DFT results

Calculations on delafossite AgInO2 in R-3m (-0.8% biaxial strain in the (11-20) plane) with HSE yield a theoretical smallest valence-to-conduction band gap at the same k-point of 2.659 eV. Measurements on unstrained AgInO2 (3-layer polytype, R-3m) find a smallest direct gap of 3.0 eV (powder, diffuse reflectance).
With GGA-PBEsol, we obtain for InZnAgTe<sub>2</sub>Se in P1 a bulk elastic modulus of 49 GPa.
With DFT-LDA, we obtain for t-HfO<sub>2</sub> a theoretical smallest valence-to-conduction band gap at the same k-point of 4.624 eV. When HfO2 (phase not stated) is measured, the smallest direct gap is 5.9 eV.
Calculations on ZnHg<sub>6</sub>S<sub>2</sub>Se<sub>5</sub> in R3m ([0001]–[1-100] shear strain: +2.25%) with HSE yield an energy difference ΔE with respect to the unstrained lattice of 0.699 meV atom⁻¹ and a tangential stress of 0.361 GPa.
With BEEF-vdW, we obtain for Y4Si3Ge5 in C2 a density of states within about 0.4 eV of the Fermi energy of 0.376 states/eV per atom and an YSi<sub>2</sub>–YGe<sub>2</sub> mixing energy (I41/amd endmembers as reference) of 29.37 meV atom⁻¹.
With rVV10, we obtain for ordered Sb<sub>2</sub>Se<sub>0.5</sub>S<sub>0.5</sub> in P-1 an atomic volume of 32.6 A^3/atom.
Calculations on CsO<sub>3</sub>Cl in P2<sub>1</sub>/m with HSE yield an average nearest-neighbor distance at the 9-coordinate Cs site of 3.273 Å.
Calculations on CdInSbSe in R3m with SevenNet-l3i5 (machine-learned potential) yield a C<sub>44</sub> of 11.87 GPa, a Hill-averaged Poisson ratio of 0.357, a speed of sound (longitudinal, polycrystalline) of 3.309 km s⁻¹, a polycrystalline shear wave velocity of 1.560 km s⁻¹ and a θ<sub>D</sub> from the mean sound velocity of 162.0 K.